First-principles data

According to HISS, rhombohedral HI2K (#166) has an elastic constant C13 of 7.22 GPa, an elastic constant C33 of 17.54 GPa, an elastic constant C44 of 1.01 GPa, a Poisson's ratio (Hill average) of 0.422, a longitudinal speed of sound in a polycrystal of 1.884 km/s and a transverse speed of sound in a polycrystal of 0.692 km/s.

At the HSE06 level, tetragonal In3Pd12Sn (#123) (fixed Ag12In3Sn cell) shows a density of states within about 0.4 eV of the Fermi level of 0.496 states/eV per atom.

According to HSE06+D3, orthorhombic carbon disulphide (#64) (at a pressure of 4 GPa) (remark: without LO-TO splitting) has a top optical phonon of 1602 cm⁻¹. As measured, CS2 (Cmce) at ambient pressure has a highest zone-centre phonon of 1530 cm⁻¹ (ATR infrared).

According to SevenNet-l3i5 (machine-learned potential), Ru3RhNiAl5 (P4mm) has a lowest optical phonon at the zone centre (negative if imaginary) of 48.98 cm⁻¹.